DFT results

Formula & Space group & Case & Theory & Remark & Result & measured \\
\hline
InAlSn & P63/mmc & - & r2SCAN & - & magnetic moment 0.00 μB/atom & - \\
Ti4NbAl & Cmmm & - & r2SCAN & - & ρ 5.08 g/cm3; E_compound − E_competing phases 43 meV/atom; atomisation energy per atom 4.95 eV atom⁻¹; density of states at the Fermi energy 0.77 per eV per atom & - \\
La21Fe8C12Sb7 & Fm-3m & - & r2SCAN & - & largest atom-resolved magnetic moment 1.95 Bohr magnetons; volume magnetization μ_0M 0.00 T; magnitude of the spin polarization at the Fermi level 0.00 %; energy gain of the FM state over the most stable alternative spin configuration -59 meV per magnetic atom & - \\
Au2RuMoO6 & P21/m & - & r2SCAN+U & - & ρ 6.91 g/cm3; E_compound − E_competing phases 115 meV/atom & - \\
BeAl2SiN4 & Pc & (230) surface & r2SCAN & may be polar & surface energy γ 2.34 J/m2 & - \\
Ag3VO4 & R-3 & - & r2SCAN & - & V/N 13.9 Å³/atom & Ag3VO4 (C2/c): volume 14.58 Å³/atom (100 K, diffraction) \\
Nb3CrMn2AlSi2 & Amm2 & - & r2SCAN & - & formation energy -0.42 eV atom⁻¹ & - \\
Ti5Te6 & P-3m1 & - & r2SCAN+rVV10 & - & V/N 23.8 Å³/atom & - \\
CuCdO2 & Pmma & - & r2SCAN+U & - & magnetic moment 0.00 μB/atom & - \\
Co2Zr2TaN5 & P1 & - & r2SCAN+rVV10 & - & magnetic moment 0.00 μB/atom & - \\
Ge3As6S & C2/m & - & r2SCAN+rVV10 & - & V/N 23.7 Å³/atom & - \\
Fe2Ni & Pnma & - & r2SCAN & - & ρ 8.22 g/cm3; E_compound − E_competing phases 53 meV/atom; atomisation energy per atom 4.69 eV atom⁻¹; density of states at the Fermi energy 0.62 per eV per atom & - \\
SrVO3F & P21/c & - & r2SCAN & - & ρ 3.82 g/cm3; E_compound − E_competing phases 42 meV/atom; atomisation energy per atom 5.78 eV atom⁻¹ & - \\
ScHfSi & Ima2 & - & r2SCAN & - & V/N 19.2 Å³/atom & - \\
Ba3Ni3As4 & Cmcm & - & r2SCAN & - & V/N 24.7 Å³/atom & - \\
BiInSe2 & R-3m & (10-17) slab & r2SCAN+rVV10 & - & E_vac − E_F 4.13 eV & - \\